crystal & space group & case & method & volume [Å³/atom] & lab value \\
\hline
Ru₃IrO₈ & #12 & +0.75% biaxial strain in the (001) plane & BLYP & 11.2 & - \\
hafnium disulfide & #137 & - & SevenNet-l3i5 (machine-learned potential) & 20.6 & - \\
HfNbZr₂S₈ & #21 & - & PET-MAD-S 1.6 (machine-learned potential) & 22.6 & - \\
half-Heusler ScPdSb & - & +2.25% biaxial strain in the (110) plane & DFT (PBE) & 22.2 & - \\
SiTiN2 & R-3m & at 15 GPa & DFT (PBE) & 8.3 & - \\
monoclinic LiYO₂ & - & -1.2% biaxial strain in the (001) plane & PET-OMat-S (machine-learned potential) & 13.0 & unstrained LiYO2 (P21/c): volume 12.87 Å³/atom (diffraction) \\
Ga₆PAs₂Sb₃ & #6 & +1.5% uniaxial strain along [001] & DFT (PBE) & 26.4 & - \\
CrWB₂ & #38 & - & PET-OMat-S (machine-learned potential) & 9.5 & - \\
GaNi₃ & #221 & - & MACE-MPA-0 (machine-learned potential) & 11.5 & - \\
W₂Mo & #69 & -0.75% uniaxial strain along [010] & r2SCAN meta-GGA & 15.8 & - \\
CsNbWO₆ & #74 & +3% biaxial strain in the (100) plane & PET-OMat-S (machine-learned potential) & 17.2 & - \\
Ge₁₁C & #8 & - & SevenNet-0 (machine-learned potential) & 21.1 & - \\
rock-salt rubidium chloride & #225 & +3% biaxial strain in the (001) plane & PET-MAD-S 1.6 (machine-learned potential) & 38.1 & unstrained RbCl (Fm-3m): volume 35.60 Å³/atom (diffraction) \\
Cu2PbTiO4 & I-4m2 & - & DFT (PBE) & 13.2 & - \\
Pr₂NiO₄ & #139 & - & DFT (PBEsol) & 12.5 & Pr2NiO4 (Cmce): volume 13.16 Å³/atom (diffraction) \\
YHF₂ & #123 & - & DFT (PBE) & 20.4 & - \\